r2SCAN-L predicts that Ag2Cu [P63/mmc] has a cell volume per atom of 15.9 Å^3/atom.
GGA-PBEsol predicts that indium lanthanum telluride (InLaTe<sub>2</sub>) [R3m] has a Debye temperature from elastic constants of 149.8 K.
GGA-PBEsol gives Ca2N2F [C2/c] (-2% biaxial strain in the (001) plane) a cell volume per atom of 14.1 Å^3/atom.
GGA-PBEsol gives AgCuCdPbSe<sub>4</sub> [I-4] (remark: without LO-TO splitting) a highest optical phonon frequency at Γ of 199 1/cm.
DFT-LDA predicts that α-quartz silica [P3<sub>2</sub>21] (uniaxial strain ∥ [0001]: +1.5%) has a cell volume per atom of 12.3 Å^3/atom. In the lab, unstrained SiO2 (P3221) shows a volume of 12.56 Å³/atom (diffraction).
r²SCAN gives In<sub>2</sub>Ga<sub>2</sub>AsP<sub>2</sub>Sb [P2] (remark: without LO-TO splitting) a highest optical phonon frequency at Γ of 312 1/cm.
r²SCAN predicts that cadmium mercury indium fluoride (CdHgIn<sub>2</sub>F<sub>10</sub>) [P-1] has a formation energy of -2.41 eV per atom.
r²SCAN predicts that TiCrRu2Ir4 [P4/mmm] has a cell volume per atom of 13.8 Å^3/atom.
GGA-PBEsol predicts that KCu<sub>3</sub>SSe [P3m1] (remark: without LO-TO splitting) has a highest optical phonon frequency at Γ of 414 1/cm.
GGA-PBEsol gives indium scandium aluminum nitride (InSc<sub>2</sub>Al<sub>2</sub>N<sub>5</sub>) [Imm2] an average electron effective mass of 0.74 m0.
MACE-MPA-0 (machine-learned potential) predicts that LaLuScCu3 [I4/mmm] has a cell volume per atom of 20.4 Å^3/atom.
r²SCAN gives AlB2N3 [P-4m2] (+0.5% biaxial strain in the (001) plane) a cell volume per atom of 7.3 Å^3/atom.
MACE-MPA-0 (machine-learned potential) predicts that Li2Sr2PAs [P-6m2] has a formation energy of -1.00 eV per atom.
GGA-PBEsol predicts that tetragonal erbium iron silicide (ErFe₂Si₂) [I4/mmm, No. 139] (-2% biaxial strain in the (001) plane) (remark: doubtful) has a mean density of states in a window of roughly ±0.2 eV centred on E<sub>F</sub> of 2.084 states/eV per atom and a strain-induced change in total energy of -13.48 meV per atom.
r²SCAN predicts that K<sub>5</sub>AuO<sub>2</sub>S [P4/mmm] has a lowest zone-center optical phonon frequency (negative if imaginary) of 51.57 1/cm.
HSE gives MgAgZn [P-6m2] (remark: without LO-TO splitting) a highest optical phonon frequency at Γ of 195 1/cm.